1. GaAlO₃ (space group #161), substitutional Pb impurity at the Al site (Pb_Al), 1-in-8 replacement: HSE06 hybrid DFT computed largest spacing between adjacent energy levels near the Fermi level 2.458 eV, computed energy gap between occupied and unoccupied states 0.959 eV, cell spin magnetic moment 1 Bohr magnetons, highest spin magnetic moment among all atomic sites 0.148 Bohr magnetons; vs expt.: GaAlO3 (alloy, R-3c): band gap 6.45 eV (film, XPS energy-loss onset)